Calculations on the V-Pd compound V5Pd (space group #12) with r²SCAN+SOC yield a density of states N(E) averaged over approximately E_F ± 0.2 eV of 0.848 states/eV per atom.

With DFT-r2SCAN, we obtain for VS (vanadium sulfide) (space group #62) a volume per atom of 13.5 Å³/atom. In the lab, VS (Pnma) shows a volume of 14.11 Å³/atom (diffraction).

With PET-OMAD-S (machine-learned potential), we obtain for the point defect Ba_Sr in SrAg2Si2 (strontium silver silicide) (space group #139) (substitution level 1/5) a substitution energy of 0.32 eV.

Calculations on the point defect V_Rb^0 in Rb2LiTiCl6 (rubidium lithium titanium chloride) (space group #164) (cell size N_atoms = 30) with r²SCAN+D3(BJ) yield a computed width of the largest electronic gap close to E_F of 2.145 eV and a computed highest occupied to lowest unoccupied eigenvalue gap of 0.000 eV.

Calculations on the point defect Pb_Li (site 2 of 5) in Li4TeO5 (space group #2) (substitution level 1/16) with PET-MAD-S 1.6 (machine-learned potential) yield a substitution energy of 4.37 eV.

With r²SCAN+D3(BJ)+SOC, we obtain for the La-Ag-Zn compound LaAg3Zn2 (space group #194) a density of states N(E) averaged over approximately E_F ± 0.4 eV of 0.446 states/eV per atom.

Calculations on the point defect V_As^0 (site 2 of 6) in In8PAs6Sb (space group #8) (32-atom cell, chemical potentials of the pure elements) with DFT (LDA) (remark: doubtful: it includes the strain energy of another functional's geometry) yield a formation energy of 2.49 eV.

With DFT-PBEsol, we obtain for the (001) surface plane of MgTi4N5 (magnesium titanium nitride) (space group #71) (22.4 Å slab) an E_vac − E_F of 3.34 eV.